Computed values

cubic HgTe (F-43m) / DFT-LDA / volume 34 Å³/atom; vs experiment: volume 33.85 Å³/atom (diffraction)
rubidium gold fluoride RbAuF6 (R-3) / BEEF-vdW / ΔHf -1.6 eV per atom
AsBeK2PRb2 (R3m), [11-20] axis strained by -3%, remaining dimensions unchanged / r2SCAN meta-GGA / total (electronic + ionic) dielectric constant 8
intermetallic TaNb2Au6 (R-3m) / DFT (PBEsol) / DOS near EF (about ±0.4 eV) 0.344 states/eV per atom / shear modulus (VRH average) 76.14 GPa / E_VRH 203.8 GPa / ω_max(Γ) of the simulation cell 189.7 cm⁻¹ / NbAu2–TaAu2 mixing energy (P6/mmm endmembers as reference) -1.576 meV atom⁻¹ / VRH Poisson's ratio 0.339
wurtzite BeS (P6_3mc), biaxial ε∥ = -1.5%, (11-20) plane / DFT (PBEsol) / E_strained − E_unstrained 4.768 meV atom⁻¹ / average in-plane stress (σxx + σyy)/2 (tensile > 0) -3.402 GPa
magnesium thallium sulfide MgTl2S4 (R-3m) / HSE06+D3(BJ) / lowest ω_opt(Γ) (< 0 if imaginary) 23.36 cm⁻¹
BClBrI (P21/m) / rVV10 / lowest ω_opt(Γ) (< 0 if imaginary) 24.11 cm⁻¹
ordered Ge0.1Si0.9 (Imm2) / DFT (PBEsol) / volume 20 Å³/atom
tantalum platinum silicide TaPt6Si4 (P-6m2) / HSE06 hybrid DFT / calculated band gap 0.0 eV
MnFe2Al3 (P4/mmm), at 12 GPa / DFT (PBEsol) / net magnetization 0.5 Bohr magnetons per atom
gallium selenide Ga2Se3 (I4_1md), biaxial ε∥ = +1.2%, (001) plane / DFT-LDA / volume 28 Å³/atom; vs experiment: unstrained Ga2Se3 (Cc): volume 24.56 Å³/atom (diffraction)
Be3PbSSe2Te (Cm) / WC / average electron effective mass 0.37 m_0
SrLaAu2Ga2 (P-3m1) / DFT (PBEsol) / volume 24 Å³/atom
Br2IK (R-3m) / DFT (PBEsol) (remark: without LO-TO splitting) / highest-frequency Γ mode without LO–TO splitting 170 cm⁻¹
tin bismuth sulfide SnBi4S7 (P-3m1) / r2SCAN+SOC / calculated band gap 0.3 eV
potassium scandium telluride KScTe2 (P6_3/mmc), using the RbScTe2 cell parameters / DFT (PBEsol) (remark: without LO-TO splitting) / highest-frequency Γ mode without LO–TO splitting 240 cm⁻¹
sodium lithium vanadium oxide NaLi2V3O6 (Cm) / PET-OMAD-S (machine-learned potential) / volume 9 Å³/atom
beryllium zinc selenide BeZnSe2 (Pna2_1), at 1.5 GPa / r2SCAN meta-GGA / lattice parameter along the a axis 6.538 angstrom / cell parameter along the b axis 7.600 angstrom / lattice parameter c 6.244 angstrom / ρ 4.974 g/cm^3 / mean distance to the closest neighbouring atom 2.274 angstrom / minimum first-shell coordination distance d_min of Be 2.218 angstrom
Ge3S2Se3Te (P3m1), using the Hf3S2Se3Te cell parameters / HSE06 hybrid DFT / calculated band gap 0.0 eV
bismuth gallium fluoride BiGaF6 (R-3) / r2SCAN meta-GGA / Debye temperature ΘD from the average sound velocity 256.2 K
bcc SF6 (Im-3m) / HSE06+D3 / ρ 2.518 g/cm^3 / mean distance to the closest neighbouring atom 1.563 angstrom / minimum first-shell coordination distance d_min of S 1.563 angstrom / maximum first-shell S–neighbour separation r_max 1.563 angstrom; vs experiment: SF6 (phase not stated): density 2.863 g/cm³ (77.95 K)
magnesium beryllium selenide Mg2BeSe3 (Cc) / HSE06 hybrid DFT / calculated band gap 3.8 eV
intermetallic Ti4NbCo5 (P4/mmm), at 4.5 GPa / r2SCAN+rVV10 / calculated band gap 0.0 eV
As2La3Sb (P-3m1) / HSE06 hybrid DFT / elastic constant C33 104.2 GPa / elastic constant C44 53.54 GPa / VRH Poisson's ratio 0.241 / longitudinal wave speed cL in a polycrystal 4.408 km/s / transverse acoustic velocity vT in polycrystalline form 2.574 km/s / Debye temperature ΘD from the average sound velocity 269.9 K